First-principles data

Within GGA-PBEsol, Co3Au3InSn [Pmm2] is found to have a density of states within about 0.2 eV of the Fermi level of 0.814 states/eV per atom, a spin polarisation near the Fermi level of -53.24 % and a largest spin moment on one atom of 1.871 μB.

ordered Mg0.5Zn0.5Se [Cm] ([001] axis strained by +2.4%, remaining dimensions unchanged) was studied in DFT-LDA, where its hole mass (harmonic mean over directions) equals 0.332 m_e.

Zn3GaAlO6 [R3m] ([0001] axis strained by +3%, remaining dimensions unchanged) was studied in GGA-PBE, where its hole mass (harmonic mean over directions) equals 1.130 m_e.

Within DFT-LDA, CsRbFCl [P4mm] (remark: doubtful) is found to have a hole mass (harmonic mean over directions) of 2.243 m_e.

Within r2SCAN+D3(BJ), ordered SnPtS3.5Se0.5 [Cm] (uniaxially strained by +1.5% along [100]) is found to have a computed smallest direct gap of 1.643 eV.

When unstrained CuMnO2 (triclinic, magnetically ordered, P-1) is measured, the ordered moment is 3.05 μB (powder, for Mn, earlier neutron diffraction). Within GGA-PBE, CuMnO2 [P-1] (lattice parameters set to NaMnO2 values) (remark: doubtful: the cells may differ in a second way, such as a distortion that only some of them made, so their differences needn't come from the stated change) is found to have a density of states within about 0.4 eV of the Fermi level of 0.355 states/eV per atom and a largest spin moment on one atom of 3.840 μB.

SnSTe [F-43m] (lattice parameters set to MoSTe values) was studied in PW91 (remark: doubtful), where its density of states within about 0.4 eV of the Fermi level equals 0.332 states/eV per atom.

ZrAl2 [Fd-3m] was studied in DFT-LDA, where its volume equals 17 Å³/atom.